DFT results

## NH4AlF4 (space group P42/mbc)
r²SCAN and r²SCAN+rVV10 results
static dielectric constant ε_0: 6.1

## triclinic LaCoN₃ (space group P1̄, triclinic)
r²SCAN and HSE06 results
static dielectric constant ε_0: 21.6

## orthorhombic BaCdS₂ (space group Pnma, orthorhombic)
r²SCAN and r²SCAN+rVV10 results
static dielectric constant ε_0: 30.2

## BaZr2F10 (space group C2/c)
r2SCAN results
static dielectric constant ε_0: 8.1

## SmTiO3 (space group Pnma)
r²SCAN+U and HSE06 results
static dielectric constant ε_0: 18.8

## Ho3CuGeS7 (space group P63)
r2SCAN results
static dielectric constant ε_0: 15.0

## hexagonal Ca₅P₃H (space group P6₃/mcm, hexagonal)
r2SCAN results
static dielectric constant ε_0: 32.2

## rhombohedral BiScIn₂O₆ (space group R3, rhombohedral)
r2SCAN results
static dielectric constant ε_0: 24.7

## BaPb2IF5 (space group P4/nmm)
r2SCAN results
static dielectric constant ε_0: 22.5

## hexagonal yttrium manganite (space group P6₃cm, hexagonal)
r²SCAN+U and HSE06 results
static dielectric constant ε_0: 18.0
measured: static permittivity 12.5 (hexagonal ferroelectric, ceramic, 10 K, time-domain THz spectroscopy)

## ZnSnSbP (space group Cc)
r²SCAN and r²SCAN+rVV10 results
static dielectric constant ε_0: 16.0

## monoclinic LiYO₂ (space group P2₁/c, monoclinic)
r2SCAN results
static dielectric constant ε_0: 12.1

## rhombohedral NiTi(PO₄)₂ (space group R3, rhombohedral)
r²SCAN+U and HSE06 results
static dielectric constant ε_0: 10.3

## monoclinic Dy₂VO₅ (space group P2₁/c, monoclinic)
r²SCAN+U and HSE06 results
static dielectric constant ε_0: 15.9

## trigonal ordered ZnSe₀.₈S₀.₂ (space group P3m1, trigonal)
r2SCAN results
static dielectric constant ε_0: 9.2

## Na2MgSn (space group P63/mmc)
r2SCAN results
static dielectric constant ε_0: 20.2